DFT results

Q: What does HISS give for As1 Ba1 P1 Rh2 [I4mm]?
A: The V/N is 20.1 Å3/atom.

Experimentally, Ca1 F2 (Fm-3m) has a volume of 13.50 Å³/atom (100 K, diffraction).
Q: What does SCAN give for Ca1 F2 [Fm$\bar{3}$m]?
A: The V/N is 13.3 Å3/atom.

Task: estimate the TM result for Ge1 Hf1 [Fm$\bar{3}$m].
Answer: V/N 19.4 Å3/atom

Q: What does WC give for Ga1 O1 Sc3 [Pm$\bar{3}$m]?
A: The V/N is 15.9 Å3/atom.